Computed values

Crystal & Space group & Case & Functional & Remark & Theoretical band gap [eV] & experimental value \\
\hline
tetragonal MoSrO$_{4}$ & - & - & hybrid DFT (HSE06) & - & 5.24 & - \\
calciotantite (Ta$_{4}$CaO$_{11}$) & - & start: r²SCAN & GW (G0W0@r2SCAN) & - & 5.47 & band gap 4.4 eV (powder) \\
InCuGeS$_{4}$ & #82 & - & hybrid DFT (HSE06) & - & 2.41 & - \\
La$_{12}$Y$_{11}$BiO$_{48}$ & #8 & start: r²SCAN & GW (G0W0@r2SCAN) & - & 5.68 & - \\
MgZn4O5 & P3m1 & - & DD-r2SCANH with spin-orbit coupling & - & 3.75 & Zn0.8Mg0.2O (alloy, wurtzite, P63mc): optical gap 3.75 eV (film, 300 K, nominal composition, Mg fraction 0.1725 by EDX, Tauc plot of absorption) \\
Li2TeS3 & P21/c & - & hybrid DFT (HSE06) & - & 1.61 & band gap 1.95 eV (powder, diffuse reflectance) \\
Bi$_{4}$O$_{7}$ & #2 & - & hybrid DFT (HSE06) & - & 2.18 & band gap 1.89 eV (optical gap quoted from earlier work) \\
Sr4ZrN4 & P-1 & - & evGW0 & - & 1.94 & - \\
Na$_{6}$Ge$_{2}$Se$_{7}$ & #15 & - & hybrid DFT (HSE06) & - & 2.68 & - \\
RuSi8As8S7 & P1 & - & hybrid DFT (HSE06) & - & 1.51 & - \\
Ba3SrHfO6 & R-3c & - & HSEsol & - & 4.97 & - \\
B$_{16}$SbAs$_{8}$P$_{7}$ & #82 & - & r2SCANh & - & 1.69 & - \\
AlCd$_{2}$BiO$_{6}$ & #146 & - & DFT (r2SCAN) & - & 1.26 & - \\
Sc2SiTe & P63/mmc & - & hybrid DFT (HSE06) & - & 0.00 & - \\
ThB$_{2}$O$_{5}$ & #15 & - & hybrid DFT (HSE06) & - & 6.94 & - \\
baddeleyite-type ScOF & - & - & hybrid DFT (HSE06) & - & 6.41 & - \\
Hg2CdTe3 & Cc & - & hybrid DFT (HSE06) & - & 0.48 & - \\
Al$_{2}$Ca$_{3}$P$_{4}$ & #15 & - & hybrid DFT (HSE06) & - & 1.90 & - \\
SrTiO3 & R3m & - & hybrid DFT (HSE06) & - & 3.57 & SrTiO3 (Pm-3m): band gap 3.2 eV (298 K) \\
Nb$_{24}$ErLa$_{7}$O$_{72}$ & #1 & - & hybrid DFT (HSE06) & 4f levels left out & 3.47 & - \\
CdZn15Ge16As8P24 & P1 & - & r2SCANh & - & 1.83 & - \\
Sc$_{3}$Ge$_{4}$ & #63 & - & revTPSS & - & 0.00 & - \\
cubic perovskite PaRbO$_{3}$ & - & - & hybrid DFT (HSE06) & - & 4.99 & - \\
Ra$_{3}$GeO$_{5}$ & #140 & - & DFT (r2SCAN) & - & 2.98 & - \\